Cs2 K1 Rb1 S6 in Cm; r²SCAN; hole conductivity effective mass (directional harmonic mean): 3.286 m_e; Voigt–Reuss–Hill shear modulus: 8.33 GPa; Hill-averaged Young's modulus: 21.33 GPa; Poisson's ratio (Hill): 0.280; longitudinal sound velocity vl (polycrystalline): 2.996 km s⁻¹
Nb2 Pt1 Zr1 in Ama2; GGA-PBEsol; D(E) averaged from about 0.2 eV below to about 0.2 eV above EF: 0.676 states/eV per atom
Fe6 Mn2 Pd1 Pt1 in P4mm; HSE (remark: doubtful); average volume per atom: 14.0 Å³ per atom
Ag1 Sc1 Se2 in P3m1; DFT-LDA; conduction-band effective mass: 0.84 m_e
W3ZrS7Te in P3m1, at 1 GPa; r²SCAN+D3(BJ); average volume per atom: 19.4 Å³ per atom
Hf3Cu4SiGe in P-6; SCAN; D(E) averaged from about 0.2 eV below to about 0.2 eV above EF: 0.304 states/eV per atom
Cl6 Cs2 Fe1 Li1 in Fm-3m; GGA-PBEsol (remark: not the ground state); maximum site-projected spin moment: 3.846 μB
In1 Nb3 in P63/mmc; r²SCAN; reflectance (589 nm): 57.06 %; real part of the complex refractive index at 589 nm: 4.083; k (589 nm): 3.492; real part of the complex refractive index at 193 nm: 1.707; k (193 nm): 2.315
Ge9 Sn1 in I-4m2; MACE-MPA-0 (machine-learned potential); elastic tensor component C44: 42.14 GPa; Poisson's ratio (Hill): 0.282; HV (empirical estimate): 5.151 GPa; longitudinal sound velocity vl (polycrystalline): 4.629 km s⁻¹; polycrystalline transverse sound velocity: 2.549 km s⁻¹; Debye temperature from elastic constants: 291.5 K
Ag7 Ni2 in Fmmm; WC; D(E) averaged from about 0.2 eV below to about 0.2 eV above EF: 0.552 states/eV per atom
Cd1 Hg4 Mg1 S6 in Cm, uniaxial strain ∥ [100]: -0.8%; r²SCAN; conduction-band effective mass: 0.10 m_e
K2SrTa2O7 in I4/mmm; HSE; average volume per atom: 14.4 Å³ per atom [measured: volume 14.42 Å³/atom (diffraction)]